When B1 potassium bromide is calculated with optB88-vdW, the elastic constant C33 is 43.3 GPa, the elastic constant C44 is 4.9 GPa and the elastic constant C66 is 4.9 GPa. Experiment gives KBr (Fm-3m) a C44 of 5.08 GPa (B1, single crystal, 298 K, adiabatic).

We ran HSE06+D3 on eskolaite (chromium(III) oxide) (remark: in its own antiferromagnetic order) and found that its magnetic moment is 0.00 μB per atom.

When Hf3Si2 (space group P4/mbm) is calculated with optB86b-vdW, the lattice constant a is 7.008 Å and the lattice constant c is 3.632 Å. Experimentally, it has a = 6.982 Å (powder, Debye-Scherrer X-ray diffraction).

When spinel ZnSc2S4 (r2SCAN-optimized structure) is calculated with mTASK, the calculated band gap is 1.70 eV. Experimentally, it has a band gap of 2.1 eV (powder, 300 K, optical).